First-principles data

compound & symmetry & case & method & computed band gap [eV] & expt. \\
\hline
Cs3AuI2 & Immm, No. 71 & - & WC & 3.33 & - \\
HfIrPtNi & Pmmm & - & PBEsol & 0.00 & - \\
ScBa2TaO6 & Amm2, No. 38 & - & sX-LDA & 2.39 & ScBa2TaO6 (Fm-3m): band gap = 4.66 eV (powder, diffuse reflectance) \\
ordered Ga0.5Al0.5Se0.5S0.5 & P3m1, No. 156 & - & DD-r2SCANH & 2.44 & - \\
Nb4C2PS & P-6m2, No. 187 & - & HSE06 & 0.00 & - \\
beta-Y2NCl3 & - & - & r2SCAN+D3(BJ)-ATM & 2.34 & - \\
BaAl4GeSi2 & P4/mmm, No. 123 & - & HSE06 & 0.00 & - \\
germania & Cc, No. 9 & - & PBEsol & 3.48 & GeO2 (rutile, P42/mnm): band gap = 4.68 eV (10 K, optical absorption) \\
Ba2WO4 & I4/mmm, No. 139 & - & WC & 0.00 & - \\
Fr2CdH4 & I4/mmm, No. 139 & - & WC & 1.32 & - \\
AlB3N4 & P-43m, No. 215 & -3% uniaxial strain along [111] & TASK & 4.44 & - \\
BeZnSe2 & Pmc2_1, No. 26 & - & r2SCAN+D3(BJ) & 2.98 & - \\